Computed values

At the DFT (PBEsol) level, rock-salt SrSe (Fm-3m) shows a shear modulus (Hill average) of 29.45 GPa, a Young's modulus (Hill average) of 72.92 GPa, an elastic constant C11 of 108.5 GPa, an elastic constant C12 of 15.39 GPa and an elastic constant C44 of 21.48 GPa.

According to DFT-LDA, 1T-SnSe2 has a calculated band gap of 0.2 eV. In experiments on it, the band gap is 1.0 eV (1T layered hexagonal (trigonal), optical absorption).

At the DFT (PBEsol) level, the strontium hafnium bismuth antimonide SrHfBi2Sb4 (P4/mmm, tetragonal) (at 3 GPa) shows a change in volume of -4.333 %.

According to DFT (PBE), CuGaTi2O6 (R3) (+1.6% uniaxial strain along [1-100], other dimensions held) (remark: doubtful) has an electron effective mass of 3.49 electron masses.

According to DFT (PBE), TaNbCo4 (P-6m2) (+1.6% biaxial strain in the (0001) plane, other dimensions held) has a mean distance to the nearest neighbour of 2.519 Å, a shortest distance from Ta to its first shell of neighbours of 2.778 Å and a longest distance from Ta to its first shell of neighbours of 2.960 Å.

At the MACE-MPA-0 (machine-learned potential) level, CoNb2O6 (P42/mnm) shows a lowest optical phonon at the zone centre (negative if imaginary) of -117.1 cm⁻¹.

At the DFT (PBEsol) level, Cu1 La1 O1 Se1 (P4/nmm, tetragonal) (+2% strain along [100], no Poisson relaxation) shows a calculated smallest direct gap of 1.398 eV. In the lab, unstrained Cu1 La1 O1 Se1 (P4/nmm) shows a band gap of 2.82 eV.

According to r2SCAN meta-GGA, intermetallic Pd3Cu3Al2 (R-3m, rhombohedral) (at 4 GPa) has a volume of 13 Å³ per atom.

At the DFT-LDA level, the magnesium zinc oxide Mg2ZnO3 (P-3m1, trigonal) (+1% axial strain in the [0001] direction) shows a volume of 9 Å³ per atom.

According to DFT (PBEsol), ordered Mg0.5Zn0.5O (P-4m2, tetragonal) (at 4 GPa) has a lattice constant a of 3.227 Å, a lattice constant c of 4.423 Å, a density of 4.387 g/cm³, a mean distance to the nearest neighbour of 1.952 Å, a shortest distance from Mg to its first shell of neighbours of 1.948 Å and a longest distance from Mg to its first shell of neighbours of 1.948 Å.

According to DFT (PBE), β-Ge3N4 (P63/m, hexagonal) ((0001) biaxial strain, ε = -1%) (remark: doubtful) has a hole mass (harmonic mean over directions) of 1.687 m_e.

At the r2SCAN meta-GGA level, MnRhNiSn (F-43m) (at 15 GPa) shows a calculated band gap of 0.0 eV.

According to optB88-vdW, the iron nickel boride FeNi3B4 (Pm, monoclinic) has a calculated band gap of 0.0 eV.

According to r2SCAN+rVV10, Ta2Mo2SeTe7 (Pm) (+2.25% biaxial strain in the (001) plane) has a lattice constant a of 6.545 Å, a lattice constant b of 3.592 Å, a lattice constant c of 13.40 Å, a density of 8.056 g/cm³, a mean distance to the nearest neighbour of 2.733 Å and a shortest distance from Te to its first shell of neighbours of 2.693 Å.

According to DFT (PBE), B27 TiSi has a lattice constant a of 6.530 Å, a lattice constant b of 3.648 Å, a lattice constant c of 5.007 Å, a density of 4.230 g/cm³, a mean distance to the nearest neighbour of 2.487 Å and a shortest distance from Si to its first shell of neighbours of 2.406 Å. As measured, TiSi (Pnma) has a = 6.55, b = 3.64, c = 4.99 Å (published cell of synthetic TiSi, on the paper's own axes) and a density of 4.24 g/cm³ (yeite, FeB type, single crystal, calculated from EBSD cell and empirical formula).

At the DFT-LDA level, MgCd6O7 (C2/m) shows a volume of 12 Å³ per atom.